Calculated properties

Ag8CuSb3 [P3m1] by HISS → calculated band gap 0.00 eV
Na2PtS2 [Immm] by WC → calculated band gap 0.62 eV
Rb2MnFeC6N6 [Fm-3m] by LDA → calculated band gap 1.87 eV
Gd6As2P3Te [C2/m] by HSE06 → calculated band gap 0.00 eV
BeZnGe2As4 [I-42m] by rSCAN (remark: doubtful: the gap is so narrow that the bands may be crossed or inverted) → calculated band gap 0.07 eV
KCd2InS4 [I-42m] by r²SCAN (remark: doubtful: it relaxed to a cell whose proportions differ from the given one's by over 8%) → calculated band gap 1.55 eV
ZrPtS4 [P2/m] by r2SCAN+D3(BJ) → calculated band gap 0.91 eV
AgCNSe [Pnnm], +1.2% biaxial strain in the (010) plane by HSE12 → calculated band gap 3.45 eV
Sb2STe2 [C2/m] by mBEEF → calculated band gap 0.00 eV
C4H4TlI3N2 [P-1], +1.5% [010] uniaxial strain by r2SCAN+D3(BJ) → calculated band gap 2.17 eV
RuCoAl [Cmcm] by LDA → calculated band gap 0.00 eV
Cs5AuO2Se [P4/mmm], at the lattice parameters of Cs5AuO2Te by HSE06 → calculated band gap 2.22 eV
monoclinic arsenic(III) telluride, strained +1.5% in shear between [001] and [010] by r2SCAN+D3(BJ) → calculated band gap 0.52 eV [experimental value: unstrained As2Te3 (C2/m): band gap = 1.0 eV (298 K)]
SnGeO3 [R-3], +2% uniaxial deformation along [11-20], cell otherwise fixed by HSE06 → calculated band gap 2.89 eV
Cu2NiSn3 [Cmmm] by r²SCAN → calculated band gap 0.00 eV
TaNbPd4 [Cmmm] by HSE06 → calculated band gap 0.00 eV
ordered Hf0.75Zr0.25O2 [P-4m2], under biaxial strain of -3% in the (110) plane by GW (G0W0@PBE) → calculated band gap 5.69 eV
Fe3Co4 [I4/mmm] by MVS → calculated band gap 0.00 eV
SiGe5O12 [Cm] by optB88-vdW → calculated band gap 3.39 eV
NiFe3O6 [Cmmm], -3% uniaxial strain along [001] by HSE06 → calculated band gap 0.00 eV
HfVO4 [C2/m], +2.4% biaxial strain in the (001) plane by PBEsol → calculated band gap 0.28 eV
Ru7Co [Fm-3m], -0.8% biaxial strain in the (001) plane by HSE06 → calculated band gap 0.00 eV
BaSbO3 [C2/m], +0.75% [001] uniaxial strain by PBEsol → calculated band gap 0.56 eV [experimental value: unstrained BaSbO3 (breathing-distorted cubic perovskite, Fm-3m): smallest direct gap = 2.54 eV (powder, 300 K, diffuse reflectance spectroscopy)]
Ba2Pd6SiAs [R-3m] by LDA → calculated band gap 0.00 eV
Sc2H2FBr3 [P3m1], +2.25% shear strain between [11-20] and [0001] by HSE06+D3 → calculated band gap 4.02 eV
platinum monosulfide [P42/m] by sX-LDA → calculated band gap 1.11 eV [experimental value: PtS (P42/mmc): optical gap = 0.8 eV (298 K)]
C4H2N10O7 [Pc], under 1.5 GPa pressure by HSE06+D3(BJ) (remark: doubtful: the cell isn't fully relaxed) → calculated band gap 3.45 eV
K2NbVS4 [P-6m2] by HSE06 → calculated band gap 0.39 eV
V2MoO8 [Cmm2] by WC → calculated band gap 0.69 eV
Sr2VNbO6 [C2/m], ↑↓↑↓ spin stacking of (001) planes by HSE06 (remark: doubtful) → calculated band gap 1.09 eV
Hf2ZrTaW4Si4 [Amm2] by HSE06 → calculated band gap 0.00 eV
rhombohedral arsenic, under 1 GPa pressure by HSE12s → calculated band gap 0.00 eV [experimental value: As (amorphous) at ambient pressure: band gap = 1.18 eV (300 K)]